Calculated properties

Calculations on WMo (P4/nmm) with r2SCAN meta-GGA yield an average volume per atom of 15.8 Å³/atom.
With r2SCAN+rVV10, we obtain for Rb2PtPo2 (Immm) an average volume per atom of 36.6 Å³/atom.
Calculations on Zr₂V₄Ge₃C₃ (C2/c, no. 15) with r2SCAN meta-GGA yield an average volume per atom of 13.1 Å³/atom.
Experimentally, C4H9N (P21/c) has a volume of 8.05 Å³/atom (135 K, diffraction). With r2SCAN+rVV10, we obtain for C₄H₉N (P2₁/c, no. 14) an average volume per atom of 7.4 Å³/atom.
With r2SCAN meta-GGA, we obtain for the Mg-Zn-Ga compound Mg₈Zn₂Ga (C2/m, no. 12) an average volume per atom of 20.0 Å³/atom.
With r2SCAN meta-GGA, we obtain for the Y-Sc-Ni compound YSc₂Ni₂ (P4/mbm, no. 127) an average volume per atom of 19.1 Å³/atom.
With r2SCAN meta-GGA, we obtain for MgSeO3 (Pnma) an average volume per atom of 13.8 Å³/atom.
Calculations on the Ba-Mg-Zn compound BaMg₉Zn₂ (I4₁/amd, no. 141) with r2SCAN meta-GGA yield an average volume per atom of 23.6 Å³/atom.
With r2SCAN+rVV10, we obtain for KCuPuTe3 (Cmcm) an average volume per atom of 31.4 Å³/atom.
With r2SCAN meta-GGA, we obtain for the Zr-Fe-Co compound ZrFeCo₂ (R3̄m, no. 166) an average volume per atom of 13.7 Å³/atom.
With r2SCAN meta-GGA, we obtain for the Ca-Zn-In compound Ca₂Zn₇In (P4̄m2, no. 115) an average volume per atom of 19.5 Å³/atom.
Calculations on Sr₃Ag₄Ge₄ (strontium silver germanide) (Immm, no. 71) with r2SCAN meta-GGA yield an average volume per atom of 23.9 Å³/atom.
Calculations on CaAu2Zn9 (I41/amd) with r2SCAN meta-GGA yield an average volume per atom of 16.3 Å³/atom.
With r2SCAN+U+rVV10, we obtain for TlAg₂MnCl₆ (thallium silver manganese chloride) (P1, no. 1) an average volume per atom of 24.6 Å³/atom.
With r2SCAN+rVV10, we obtain for RbCuAuCl6 (P1) an average volume per atom of 27.3 Å³/atom.
Calculations on Mg4PdIn3 (P4/mmm) with r2SCAN meta-GGA yield an average volume per atom of 20.9 Å³/atom.
As measured, Ag2Te (P21/c) has a volume of 22.58 Å³/atom (295 K, diffraction). Calculations on Ag₂Te (silver telluride) (P4/nmm, no. 129) with r2SCAN meta-GGA yield an average volume per atom of 22.6 Å³/atom.
With r2SCAN+rVV10, we obtain for Tl3Tb2DyTe6 (C2/m) an average volume per atom of 34.1 Å³/atom.
Calculations on CrMnCoGe (chromium manganese cobalt germanide) (F4̄3m, no. 216) with r2SCAN meta-GGA yield an average volume per atom of 12.2 Å³/atom.
With r2SCAN meta-GGA, we obtain for the Y-Pt compound YPt₈ (I4/mmm, no. 139) an average volume per atom of 16.1 Å³/atom.
With r2SCAN meta-GGA, we obtain for CoPt12Sn3 (P4/mmm) an average volume per atom of 15.9 Å³/atom.
With r2SCAN+rVV10, we obtain for Nb₂PdSe₆ (niobium palladium selenide) (C2/m, no. 12) an average volume per atom of 22.2 Å³/atom.
Calculations on Hg(PF₆)Cl (C2, no. 5) with r2SCAN+rVV10 yield an average volume per atom of 14.4 Å³/atom.
Calculations on BaAl₂S₄ (barium aluminum sulfide) (I422, no. 97) with r2SCAN+rVV10 yield an average volume per atom of 25.2 Å³/atom.
Calculations on Sc₆CSb₂ (Fm3̄m, no. 225) with r2SCAN meta-GGA yield an average volume per atom of 20.4 Å³/atom.
With r2SCAN meta-GGA, we obtain for Au3Ga2Sn (Pmma) an average volume per atom of 20.5 Å³/atom.
With r2SCAN+rVV10, we obtain for Fr₂AgCl₅ (francium silver chloride) (I4mm, no. 107) an average volume per atom of 33.5 Å³/atom.
Calculations on CsCu2TcI8 (C2/m) with r2SCAN+U+rVV10 yield an average volume per atom of 36.5 Å³/atom.
Experimentally, ZnAs (Pbca) has a volume of 19.46 Å³/atom (100 K, diffraction). Calculations on ZnAs (zinc arsenide) (P1̄, no. 2) with r2SCAN meta-GGA yield an average volume per atom of 20.8 Å³/atom.
With r2SCAN meta-GGA, we obtain for Pt₅B₂ (platinum boride) (C2/c, no. 15) an average volume per atom of 13.4 Å³/atom.
With r2SCAN meta-GGA, we obtain for the Hf-Co-Rh-Ga compound HfCoRhGa (F4̄3m, no. 216) an average volume per atom of 14.6 Å³/atom.
Calculations on HfCoRuGa (F-43m) with r2SCAN meta-GGA yield an average volume per atom of 14.2 Å³/atom.